rhombohedral GaSc₃O₆ [R3, #146] / DFT (LDA) / CBM effective mass 1.76 m0
orthorhombic ordered Zr₀.₅Ti₀.₅Ge [Amm2, #38], -1% (001) biaxial strain / RPBE / electronic density of states near the Fermi level (within about 0.2 eV) 0.384 states/eV per atom
monoclinic SnGeSiN₄ [Pm, #6], uniaxial [100] strain of +0.5% / DFT-PBEsol / distance from germanium to the furthest atom in its first coordination sphere 1.886 angstrom / mean transverse normal strain -0.131 %
D03 Fe₃Ga / DFT-PBEsol / electronic density of states near the Fermi level (within about 0.2 eV) 0.832 states/eV per atom / average Fermi velocity 2.601 10⁵ m/s / spin polarization near the Fermi level -38.86 % / largest local magnetic moment (spin contribution) 2.378 μB; vs observed: ordered moment = 1.5 μB (for Fe, 298 K, site A)
trigonal V₃S₄Se₂ [P-3m1, #164], uniaxial [11-20] strain of +0.5% / PBE+D2 / largest local magnetic moment (spin contribution) 0.075 μB
orthorhombic Mg₂ZrSiO₆ [Pmm2, #25] / DFT (LDA) (remark: doubtful: it includes the strain energy of another functional's geometry) / enthalpy of formation -3.00 eV atom⁻¹
YZr2Ni3Al3 [Amm2] / DFT-PBE / electronic density of states near the Fermi level (within about 0.4 eV) 0.596 states/eV per atom
AuSbS2 [C2/m], at 1 GPa / PBE+D3 / V/N 21.0 Å³/atom
trigonal PbSnBi₂ [P3m1, #156], under biaxial strain of +1.5% in the (0001) plane, other dimensions fixed / MS2 / electronic density of states near the Fermi level (within about 0.2 eV) 0.293 states/eV per atom
monoclinic LiSbS₂ [C2/c, #15] / DFT-PBE / calculated band gap Eg 0.00 eV
orthorhombic AuAgHg₂ [Pmm2, #25], -2.25% (001) biaxial strain / DFT-PBEsol / V/N 18.6 Å³/atom
Ta3NbC4 [Pm-3m] / DFT-r2SCAN / density of states at the Fermi energy 0.336 states/eV per atom
orthorhombic ordered Sn₀.₂₅Si₀.₇₅ [Fmm2, #42], shear strain of +5.4% between the [100] and [001] directions / PET-MAD-S 1.6 (machine-learned potential) (remark: without LO-TO splitting) / maximum zone-center phonon frequency (no LO-TO splitting) 462 1/cm
β-titanium / EAM (force field) / V/N 16.8 Å³/atom; vs observed: volume = 17.68 Å³/atom (298 K, diffraction)
orthorhombic Hf₂N₂O [Cmc2₁, #36], at the lattice parameters of Ti₂N₂O / DFT-PBEsol / Hill shear modulus 34.42 GPa / Hill Young's modulus EH 96.64 GPa / Poisson's ratio (Hill) 0.404 / longitudinal wave velocity of the polycrystalline aggregate 5.110 km s⁻¹ / transverse acoustic velocity vT in polycrystalline form 2.050 km s⁻¹ / elastic Debye temperature θD 272.9 K
corundum-type indium oxide / HSE06@PBE / calculated band gap Eg 2.64 eV; vs observed: band gap = 3.0 eV (corundum type, approximate)
monoclinic ordered Hf₀.₂₅Ti₀.₇₅N [C2/m, #12], under biaxial strain of -3% in the (100) plane, other dimensions fixed / DFT-r2SCAN / average nearest-neighbor distance 2.081 angstrom / minimum distance from N to its nearest neighbors 2.056 angstrom / distance from nitrogen to the furthest atom in its first coordination sphere 2.158 angstrom
orthorhombic CsInCl₂ [Cmcm, #63] / PET-MAD-S 1.6 (machine-learned potential) / V/N 35.6 Å³/atom
monoclinic YNbPtZn [Pm, #6], under biaxial strain of +1% in the (001) plane, other dimensions fixed / DFT-PBE / average nearest-neighbor distance 2.705 angstrom / minimum distance from Nb to its nearest neighbors 2.643 angstrom / distance from niobium to the furthest atom in its first coordination sphere 3.447 angstrom
Cd2HgS3 [P3m1] / DFT-r2SCAN / elastic constant C33 91.89 GPa / elastic constant C44 14.06 GPa / Poisson's ratio (Hill) 0.375 / longitudinal wave velocity of the polycrystalline aggregate 3.810 km s⁻¹ / transverse acoustic velocity vT in polycrystalline form 1.705 km s⁻¹ / elastic Debye temperature θD 194.0 K
Ga2ScBN4 [Cm] / DFT-PBEsol / V/N 10.5 Å³/atom
BiSbSe₃, sheet / DFT-PBE / mh* (harmonic average over directions) 0.639 m0
hexagonal La2O2S [P-3m1], +1.2% biaxial strain in the (11-20) plane / HSE06@PBE / calculated minimum direct band gap 4.721 eV
tetragonal Ca₆CP₂Te [P4/mmm, #123] / PW91 / calculated band gap Eg 0.18 eV